Benchmark for C4H16Cl2CuN4O8 (P-1)

### Volume
| source | value | notes |
|---|---|---|
| r²SCAN+rVV10 | 8.76 Å³/atom | calculated |
| r²SCAN+U+rVV10 | 8.75 Å³/atom | calculated |
| expt. | 9.48 Å³/atom | 293 K, diffraction |